Computed values

With r2SCAN+SOC, we obtain for La2Ti2O7 in Cmc21 (+2.4% shear strain between [010] and [100]) an effective mass of electrons of 1.57 m₀. Calculations on CaCl₂ in P4₂/mnm, no. 136 with DFT (r2SCAN) yield a mean atomic volume of 28.5 Å³ per atom. Experimentally, CaCl2 (Pnnm) has a volume of 28.09 Å³/atom (diffraction). Calculations on HfTiN in Cmmm, no. 65 (-1% axial strain in the [100] direction) with optB88-vdW yield a mean atomic volume of 13.8 Å³ per atom. Calculations on SnGe₂SiO₈ in Cmm2, no. 35 (-1% equibiaxial strain in (001)) with rigid-ion Morse (force field) yield a mean atomic volume of 9.6 Å³ per atom. Calculations on hcp Co in P63/mmc (+1.6% biaxial strain in the (0001) plane) with PET-OMat-S (machine-learned potential) yield a strain energy of 6.112 meV per atom and a direction-averaged in-plane stress σ_ip (positive for tension) of 5.569 GPa. With DFT-LDA, we obtain for cubic GaP an effective mass of electrons of 0.31 m₀. Experiment gives it an electron mass of 0.25 m_e (n-type, cyclotron mass, B along [100], pulsed-field cyclotron resonance). With MACE-MPA-0 (machine-learned potential), we obtain for Mn₂Fe₂N in Pmma, no. 51 (remark: without LO-TO splitting) a highest-frequency Γ mode without LO–TO splitting of 603 cm^-1. Calculations on KMgScN2 in P-4m2 (+1.6% uniaxial strain along [001]) with DFT (PBEsol) yield a ⟨ε_⊥⟩ of -0.073 %. Calculations on MgMnO2 in Cm with rigid-ion Morse (force field) (remark: doubtful: it relaxed to a cell whose proportions differ from the given one's by over 8%) yield a modulus of rigidity (Hill average) of 21.22 GPa, a Young's modulus (Voigt–Reuss–Hill average) of 59.32 GPa, a frequency of the highest optical mode at Γ in the computed cell of 577.6 cm^-1, a ν_VRH of 0.398, a polycrystalline longitudinal elastic wave velocity v_l of 5.915 km s⁻¹ and a transverse elastic wave velocity in the polycrystal of 2.440 km s⁻¹. Calculations on TiMoSe2O2 in P-6m2 with PBE+D3(BJ) yield a crystal density of 6.161 g/cm3, a mean nearest-neighbour (NN) spacing of 2.321 Å, an a-axis lattice constant of 2.943 Å, a cell length c of 11.99 Å and a mean distance between the oxygen site and the 3 closest atoms of 2.078 Å. With PBE0, we obtain for YGaO₃ in R3̄, no. 148 (R3̄ ordering, 43% unlike pairs) a computed energy gap of 4.61 eV. Calculations on NbIr in P4/mmm with DFT (PBE) yield an E_f of -0.54 eV/atom. With DFT (PBEsol), we obtain for CoNi in R3̄m, no. 166 an electronic DOS in a window of about ±0.4 eV centered on the Fermi energy of 1.192 states/eV per atom, a spin polarization around the Fermi energy of -66.09 % and a maximum site-projected spin moment of 1.610 Bohr magnetons. When CoNi (alloy, Fm-3m) is measured, the ordered moment is 1.8 μB (for Co, neutron diffuse scattering). Calculations on TeO3 in R-3c with DFT (PBEsol) (remark: without LO-TO splitting) yield a highest-frequency Γ mode without LO–TO splitting of 797 cm^-1. Calculations on BaPbHf₂O₆ in P4/mmm, no. 123 (sheared by +2.25% between the [110] and [001] axes) with DFT (PBEsol) yield a strain energy of 1.775 meV per atom and a shear stress of 1.798 GPa. With DFT (PBE), we obtain for bcc W a bulk modulus K of 306 GPa. Experimentally, it has a bulk modulus of 310 GPa (soft). Calculations on NiS in P6₃/mmc, no. 194 (constrained to the CuS lattice) with DFT (PBEsol) yield an electronic DOS in a window of about ±0.4 eV centered on the Fermi energy of 1.095 states/eV per atom, a spin polarization around the Fermi energy of -7.69 % and a maximum site-projected spin moment of 0.228 Bohr magnetons. Experimentally, unstrained NiS (B8 (NiAs type), P63/mmc) has an ordered moment of 1.5 μB (for Ni, at 0 K). Calculations on Ag₂CoAl in P3m1, no. 156 (at 2.5 GPa) with LAK (remark: doubtful) yield a ⟨v_F⟩ of 5.949 10⁵ m/s. With DFT (PBE), we obtain for α-Ge₃N₄ (remark: doubtful: it includes the strain energy of another functional's geometry) an E_f of 0.02 eV/atom. Experiment gives Ge3N4 (phase not stated) a formation enthalpy of -15.1 kcal/mol (298 K). Calculations on Hf₂CTa in Imm2, no. 44 with WC yield an electronic DOS in a window of about ±0.2 eV centered on the Fermi energy of 0.780 states/eV per atom and a ⟨v_F⟩ of 2.795 10⁵ m/s. With DFT (PBE), we obtain for SnSi₇ in R3m, no. 160 (+1% equibiaxial strain in (0001)) an out-of-plane strain normal to (0001) of -0.390 %. With DFT (PBEsol), we obtain for WTiO₄ in Cmmm, no. 65 (at 6 GPa) a mean atomic volume of 10.5 Å³ per atom. Calculations on NaPd3 in I4/mmm (+3% biaxial strain in the (001) plane, other dimensions held) with DFT (PBEsol) yield an electronic DOS in a window of about ±0.2 eV centered on the Fermi energy of 1.260 states/eV per atom, a ⟨v_F⟩ of 1.900 10⁵ m/s, a strain energy of 19.38 meV per atom and a direction-averaged in-plane stress σ_ip (positive for tension) of 6.395 GPa. Calculations on wurtzite GaAs in P6₃mc, no. 186 with LAK yield a computed energy gap of 1.04 eV. When GaAs (F-43m) is measured, the band gap is 1.4 eV (300 K).